Simulation summary

Task: estimate the HSE03 result for MnO2 [Pnnm, No. 58].
Answer: maximum local spin moment 2.835 Bohr magnetons
As measured, MnO2 (P42/mnm) has an ordered moment of 2.34 μB (for Mn).

Q: What does PBE give for Ba2Ni3P4 [Ibam]?
A: The maximum local spin moment is 0.000 Bohr magnetons.

Task: estimate the PBE+U result for Ag6Ti2CrF18 [P-3m1].
Answer: maximum local spin moment 2.940 Bohr magnetons

Q: What does HSE06@PBE give for Ba2LaRuO6 [R-3]?
A: The maximum local spin moment is 1.997 Bohr magnetons.
Measurements on Ba2LaRuO6 (P-1) find an ordered moment of 1.96 μB (powder, for Ru, neutron diffraction).

Q: What does r2SCAN give for NiNa2Se2O6 [R-3m, No. 166]?
A: The maximum local spin moment is 1.680 Bohr magnetons.

Q: What does PBE give for a freestanding sheet of CeTe3?
A: The maximum local spin moment is 0.633 Bohr magnetons.

Q: What does r2SCAN give for Mn3NiAg2O8 [P6_3mc, No. 186]?
A: The maximum local spin moment is 3.040 Bohr magnetons.

Q: What does HSE06 give for TiCoF6 [Fm-3m, No. 225] (-4.5% (001) biaxial strain) (remark: not the ground state)?
A: The maximum local spin moment is 2.568 Bohr magnetons.